{"formula": "B1 BaSe", "case": "pressure: 4 GPa", "xc": "PBEsol on HSE06 bands+SOC", "electron mobility (directional average, 300 K) [cm² V⁻¹ s⁻¹]": 54.20}
{"formula": "GaAlN2", "sg": "No. 156", "xc": "PBEsol on HSE06 bands+SOC", "electron mobility (directional average, 300 K) [cm² V⁻¹ s⁻¹]": 1053, "mobility of electrons within the basal plane at T = 300 K [cm² V⁻¹ s⁻¹]": 1131, "electron mobility parallel to c at 300 K [cm² V⁻¹ s⁻¹]": 895.0, "hole mobility at 300 K averaged over x, y and z [cm² V⁻¹ s⁻¹]": 40.62, "mobility of holes parallel to the basal plane at T = 300 K [cm² V⁻¹ s⁻¹]": 50.59, "hole mobility along the c axis at 300 K [cm² V⁻¹ s⁻¹]": 20.67, "measured": "Al0.5Ga0.5N (alloy, P63mc): electron mobility = 33.6 cm²/(V s) (film, doped, 1.4e+18 carriers per cm³, 295 K, Hall mobility, van der Pauw Hall effect), electron mobility = 74 cm²/(V s) (film, 4.4e+18 carriers per cm³, n-type, Si-In co-doped); Al0.5Ga0.5N (alloy, wurtzite, P63mc): hole mobility = 2.7 cm²/(V s) (film, 2.2e+17 carriers per cm³, p-type, Mg-doped, on AlN/sapphire template)"}
{"formula": "Ca3NSb", "sg": "Pm-3m", "case": "-1.6% uniaxial strain along [001]", "xc": "PBEsol on HSE06 bands+SOC", "electron mobility (directional average, 300 K) [cm² V⁻¹ s⁻¹]": 202.9, "electron mobility parallel to the applied stress at 300 K [cm² V⁻¹ s⁻¹]": 119.4, "μ_n (⊥ stress, avg., 300 K) [cm² V⁻¹ s⁻¹]": 244.7, "hole mobility at 300 K averaged over x, y and z [cm² V⁻¹ s⁻¹]": 300.2, "μ_h along the stress axis at 300 K [cm² V⁻¹ s⁻¹]": 412.7, "mean hole mobility transverse to the applied stress at 300 K [cm² V⁻¹ s⁻¹]": 244.0}
{"formula": "GeSiC2", "sg": "R3m", "case": "+1.6% biaxial strain in the (0001) plane", "xc": "PBEsol on HSE06 bands+SOC", "remark": "doubtful", "electron mobility (directional average, 300 K) [cm² V⁻¹ s⁻¹]": 654.8, "average electron mobility in the strained plane at 300 K [cm² V⁻¹ s⁻¹]": 575.7, "mobility of electrons along the normal to the strained plane at T = 300 K [cm² V⁻¹ s⁻¹]": 813.0, "hole mobility at 300 K averaged over x, y and z [cm² V⁻¹ s⁻¹]": 318.2, "hole mobility at 300 K averaged over directions in the strained plane [cm² V⁻¹ s⁻¹]": 448.8, "μ_p normal to the strained plane at 300 K [cm² V⁻¹ s⁻¹]": 56.88}
{"formula": "rock-salt BaS", "sg": "Fm-3m", "case": "-1.5% biaxial strain in the (111) plane", "xc": "PBEsol on HSE06 bands+SOC", "electron mobility (directional average, 300 K) [cm² V⁻¹ s⁻¹]": 42.78, "average electron mobility in the strained plane at 300 K [cm² V⁻¹ s⁻¹]": 43.06, "mobility of electrons along the normal to the strained plane at T = 300 K [cm² V⁻¹ s⁻¹]": 42.24}
{"formula": "delafossite AgInO2", "sg": "R-3m", "xc": "PBEsol on HSE06 bands+SOC", "remark": "doubtful", "electron mobility (directional average, 300 K) [cm² V⁻¹ s⁻¹]": 332.6, "mobility of electrons within the basal plane at T = 300 K [cm² V⁻¹ s⁻¹]": 295.2, "electron mobility parallel to c at 300 K [cm² V⁻¹ s⁻¹]": 407.4, "average electron mobility in the strained plane at 300 K [cm² V⁻¹ s⁻¹]": 295.2, "mobility of electrons along the normal to the strained plane at T = 300 K [cm² V⁻¹ s⁻¹]": 407.4, "hole mobility at 300 K averaged over x, y and z [cm² V⁻¹ s⁻¹]": 16.97, "measured": "AgInO2 (delafossite, R-3m): electron mobility = 1.4 cm²/(V s) (film, 3.3e+20 carriers per cm³, 298 K, Hall mobility, n-type, Sn doped), electron mobility = 1.4 cm²/(V s) (film, 3.3e+20 carriers per cm³, 298 K, Hall mobility, Sn-doped, degenerate n-type)"}
{"formula": "antifluorite Na2Te", "xc": "PBEsol on HSE06 bands+SOC", "electron mobility (directional average, 300 K) [cm² V⁻¹ s⁻¹]": 133.1}
{"formula": "tetragonal rutile SnO2", "case": "pressure: 3 GPa", "xc": "PBEsol on HSE06 bands+SOC", "electron mobility (directional average, 300 K) [cm² V⁻¹ s⁻¹]": 324.4, "mobility of electrons within the basal plane at T = 300 K [cm² V⁻¹ s⁻¹]": 275.2, "electron mobility parallel to c at 300 K [cm² V⁻¹ s⁻¹]": 422.8, "measured": "SnO2 (P42/mnm): electron mobility = 250 cm²/(V s) (n-type); SnO2 (P42/mnm) at ambient pressure: electron mobility = 240 cm²/(V s) (approximate); SnO2 (rutile, P42/mnm): electron mobility = 240 cm²/(V s) (highest reported, undoped)"}